First-principles data

Q: What does LDA give for As_S (next to 2 Hf and 1 Zr) in a sheet of ZrHfS2Te2 (1 in every 12 substituted)?
A: The computed largest energy gap near the Fermi level is 0.228 eV and the computed E_LUMO − E_HOMO is 0.000 eV.

Task: estimate the PBE result for Zn_Li in LiRbSe in P4/nmm, no. 129 (1 in every 8 substituted).
Answer: computed largest energy gap near the Fermi level 1.831 eV and computed E_LUMO − E_HOMO 0.000 eV

Task: estimate the HSE06@PBE result for Ta_Nb in rhombohedral NbKO3 (1 in every 7 substituted).
Answer: computed largest energy gap near the Fermi level 4.219 eV and computed E_LUMO − E_HOMO 4.219 eV

Task: estimate the PBE result for Al2In2As2SbP in Pm, no. 6.
Answer: computed largest energy gap near the Fermi level 0.308 eV and computed E_LUMO − E_HOMO 0.308 eV

Q: What does LDA give for V_O⁰ (site 1 of 3) in Sn3GeO8 in C2/m, no. 12 (simulation box of 36 atoms)?
A: The computed largest energy gap near the Fermi level is 1.089 eV and the computed E_LUMO − E_HOMO is 1.089 eV.

Q: What does PBE0 give for V_Y⁰ in Y2MgTe4 in P-6m2, no. 187 (simulation box of 28 atoms)?
A: The computed largest energy gap near the Fermi level is 1.256 eV, the computed E_LUMO − E_HOMO is 0.865 eV and the largest atomic spin magnetic moment is 0.906 μ_B.

Q: What does HSE06 give for Ga_Zn (site 3 of 3) in ZnMgO2 in P3m1, no. 156 (16.7% Ga doping)?
A: The computed largest energy gap near the Fermi level is 0.323 eV and the computed E_LUMO − E_HOMO is 0.000 eV.
As measured, Mg0.5Zn0.5O (alloy) has a band gap of 4.5 eV (film, metastable solid solution).

Task: estimate the PBEsol result for Bi substituting for Mg in Mg2ZnO3 in P-3m1 (1 in 8).
Answer: computed largest energy gap near the Fermi level 1.596 eV and computed E_LUMO − E_HOMO 0.000 eV

Task: estimate the HSE06@PBE result for Bi substituting for Si in SiO2 in R32 (1 in 9).
Answer: computed largest energy gap near the Fermi level 3.553 eV, computed E_LUMO − E_HOMO 1.427 eV, M_tot per cell 1 μ_B and largest atomic spin magnetic moment 0.130 μ_B
Experimentally, undoped SiO2 (amorphous) has a band gap of 9.3 eV (photoconductivity).

Task: estimate the PBEsol result for S_P (site 2 of 2) in B5P3As2 in Imm2, no. 44 (1 in every 9 substituted).
Answer: computed largest energy gap near the Fermi level 0.833 eV and computed E_LUMO − E_HOMO 0.000 eV

Task: estimate the PBE result for a neutral F vacancy in AlF3 in Pm-3m (32-atom cell).
Answer: computed largest energy gap near the Fermi level 4.815 eV and computed E_LUMO − E_HOMO 1.138 eV
When undoped AlF3 (R-3c) is measured, the band gap is 11.0 eV (approximate value).

Q: What does PBE give for In_Ga⁰ (site 2 of 4) in AlGa4In3P8 in Pm, no. 6 (simulation box of 32 atoms)?
A: The computed largest energy gap near the Fermi level is 1.060 eV and the computed E_LUMO − E_HOMO is 1.060 eV.

Task: estimate the HSE06 result for Ti3Zr3Pb6O17Cl in Cm, no. 8.
Answer: computed largest energy gap near the Fermi level 3.466 eV and computed E_LUMO − E_HOMO 0.000 eV

Task: estimate the HSE06@PBE result for AlGaO3 in R32, no. 155.
Answer: computed largest energy gap near the Fermi level 5.850 eV and computed E_LUMO − E_HOMO 5.850 eV
Experimentally, AlGaO3 (alloy, R-3c) has a band gap of 6.45 eV (film, XPS energy-loss onset).

Task: estimate the GFN1-xTB (tight binding) result for GeSi7 in C2/m, no. 12.
Answer: computed largest energy gap near the Fermi level 0.458 eV and computed E_LUMO − E_HOMO 0.458 eV

Task: estimate the r2SCAN result for CdInAlO4 in Cm (under -1.6% of biaxial strain in the (11-20) plane (on the ordered crystal's own axes)).
Answer: computed largest energy gap near the Fermi level 1.633 eV and computed E_LUMO − E_HOMO 1.633 eV

Q: What does PBE0@PBE give for BiCdS2Br in C2/m, no. 12?
A: The computed largest energy gap near the Fermi level is 3.245 eV and the computed E_LUMO − E_HOMO is 3.245 eV.

Task: estimate the PBE0 result for HT-CoLiO2 (+2% biaxial strain in the (0001) plane).
Answer: computed largest energy gap near the Fermi level 4.839 eV and computed E_LUMO − E_HOMO 4.839 eV

Q: What does HSE06 give for a neutral Si vacancy (site 3 of 3) in orthorhombic BaSi2 in Pnma (24-atom cell) (remark: doubtful)?
A: The computed largest energy gap near the Fermi level is 0.714 eV.
As measured, undoped BaSi2 (orthorhombic, BaSi2 type, Pnma) has a band gap of 1.3 eV (300 K, indirect; one of two listed values).

Q: What does r2SCAN give for F_S in beta-Zr2N2S (1 in every 8 substituted)?
A: The computed largest energy gap near the Fermi level is 1.033 eV and the computed E_LUMO − E_HOMO is 0.000 eV.
As measured, Zr2N2S (P63/mmc) has an optical gap of 2.9 eV (film, nanostructure, 99 nm, ellipsometry).

Q: What does PBE give for Pb_Al in alpha-AlCaF5 (1 in every 4 substituted)?
A: The computed largest energy gap near the Fermi level is 4.536 eV and the computed E_LUMO − E_HOMO is 0.131 eV.

Q: What does PBE0 give for Cd_Al in AlLuO3 in R3c, no. 161 (25% Cd doping)?
A: The computed largest energy gap near the Fermi level is 5.091 eV, the computed E_LUMO − E_HOMO is 0.000 eV, the M_tot per cell is 1 μ_B and the largest atomic spin magnetic moment is 0.140 μ_B.

Task: estimate the HSE06@PBE result for GeSiO4 in Cmmm (under -1.5% of biaxial strain in the (001) plane ({001} on the underlying tetragonal axes)).
Answer: computed largest energy gap near the Fermi level 5.306 eV and computed E_LUMO − E_HOMO 5.306 eV

Q: What does PW91 give for V_O⁰ (next to 1 W) in MoWO6 in P4cc, no. 103 (simulation box of 32 atoms) (remark: doubtful: the cell's symmetry or starting geometry may have kept it from a lower structure)?
A: The computed largest energy gap near the Fermi level is 1.006 eV and the computed E_LUMO − E_HOMO is 0.000 eV.